Task: estimate the DFT-PBEsol result for tetragonal Ta2TiNb12 (space group I4/m) (-1.5% uniaxial strain along [001]).
Answer: cell volume per atom 17.4 Å^3/atom

Task: estimate the optB86b-vdW result for monoclinic digallium trisulfide (space group Cc).
Answer: calculated smallest direct gap 1.802 eV
When it is measured, the band gap is 3.4 eV.

Task: estimate the r2SCAN+rVV10 result for tetragonal Ga5P2AsSb2 (space group I-4m2) (-3% biaxial strain in the (001) plane, other dimensions held).
Answer: calculated smallest direct gap 0.780 eV

Q: What does SOGGA give for tetragonal Ti5Se4 (space group I4/m) (at 2.5 GPa)?
A: The cell volume per atom is 16.9 Å^3/atom.

Q: What does vdW-DF2 give for trigonal Mn2Ga2Si (space group P-3m1) (spins ferromagnetic)?
A: The net spin moment is 0.76 Bohr magnetons per atom.

Task: estimate the HISS result for tetragonal TiNbSb (space group P4/nmm).
Answer: near-Fermi-level density of states (DOS, window half-width ≈ 0.2 eV) 0.348 states/eV per atom

Task: estimate the DFT-PBEsol result for tetragonal Ta4CoW5 (space group P4/mmm).
Answer: ΔH_f 0.00 eV per atom

Q: What does PET-OMat-S (machine-learned potential) give for tetragonal ZnCdTe2 (space group P-4m2) (+1.5% uniaxial strain along [110])?
A: The cell volume per atom is 33.0 Å^3/atom.

Task: estimate the DFT-r2SCAN result for rhombohedral V2IrCo (space group R-3m) (remark: not the ground state).
Answer: net spin moment 0.45 Bohr magnetons per atom

Task: estimate the GW (G₀W₀@PBE) result for cubic trivanadium silicide.
Answer: calculated E_g 0.00 eV
When it is measured, the band gap is 0 eV (a metal, no gap).

Q: What does r2SCAN-L give for cubic Pb3HgS4 (space group P-43m)?
A: The ΔH_f is -0.36 eV per atom.

Task: estimate the r2SCAN+D3(BJ) result for triclinic C2H8ClN5O (space group P-1) (-1.5% uniaxial strain along [001]).
Answer: cell volume per atom 9.3 Å^3/atom
Experiment gives unstrained C2H8ClN5O (P-1) a volume of 9.67 Å³/atom (120 K, diffraction).

Task: estimate the PET-OMat-S (machine-learned potential) result for hexagonal TaWN2 (space group P-6m2) (-2.4% biaxial strain in the (0001) plane).
Answer: energy difference ΔE with respect to the unstrained lattice 23.24 meV atom⁻¹ and average in-plane stress (σ_xx + σ_yy)/2 (tensile > 0) -14.61 GPa

Task: estimate the PET-OMat-S (machine-learned potential) result for Cu2MgSiSSe3 (space group Cm).
Answer: Voigt–Reuss–Hill shear modulus 25.79 GPa, polycrystalline Young's modulus (Hill) 68.16 GPa, Hill-averaged Poisson ratio 0.322, aggregate compressional wave velocity V_P 4.760 km/s, isotropic aggregate V_S 2.441 km/s and θ_D from the mean sound velocity 292.7 K

Task: estimate the DFT-HSE06 result for orthorhombic Ni2PtAl3 (space group Cmmm).
Answer: calculated E_g 0.00 eV

Task: estimate the DFT-r2SCAN result for Ag2HgSiS4 (space group Pmn21) (-3% biaxial strain in the (001) plane).
Answer: E_onset (α = 10 μm⁻¹) 2.435 eV, R(589 nm) 25.31 %, n(589 nm) 2.995, k at 589 nm 0.279, n(193 nm) 2.152 and k at 193 nm 1.597

Task: estimate the DFT-PBEsol result for tetragonal niobium digermanide (space group I4/mmm) (+1.5% biaxial strain in the (001) plane).
Answer: cell volume per atom 16.3 Å^3/atom

Task: estimate the DFT-r2SCAN result for orthorhombic Nb6AlGa (space group Amm2).
Answer: calculated E_g 0.00 eV

Task: estimate the MS1 result for tetragonal Fe5Ga (space group P4/mmm).
Answer: near-Fermi-level density of states (DOS, window half-width ≈ 0.2 eV) 0.638 states/eV per atom, spin polarization around the Fermi energy -37.04 % and maximum atom-resolved spin moment 2.596 Bohr magnetons

Task: estimate the DFT-r2SCAN result for monoclinic ruthenia (space group C2/m).
Answer: cell volume per atom 11.1 Å^3/atom
In the lab, RuO2 (P42/mnm) shows a volume of 10.46 Å³/atom (diffraction).

Task: estimate the DFT-PBEsol result for orthorhombic CsKZnPb (space group Ama2).
Answer: bulk modulus 13 GPa

Q: What does DFT (LDA) give for a two-dimensional (2D) nanosheet of Nb2S2SeTe (remark: doubtful)?
A: The work function is 5.94 eV.

Task: estimate the DFT-r2SCAN result for orthorhombic SrCaPd2Al6 (space group Amm2).
Answer: theoretical density 4.114 g/cm³, mean nearest-neighbor separation 2.661 Å, unit-cell parameter a 6.066 Å, cell parameter along the b axis 6.067 Å, c lattice constant 11.02 Å and average Pd-site bond length (5 nearest neighbors) 2.525 Å

Q: What does DFT-HSE06 give for monoclinic Sc4PAsBi2 (space group P2/m) (-1% biaxial strain in the (010) plane)?
A: The near-Fermi-level density of states (DOS, window half-width ≈ 0.2 eV) is 0.155 states/eV per atom.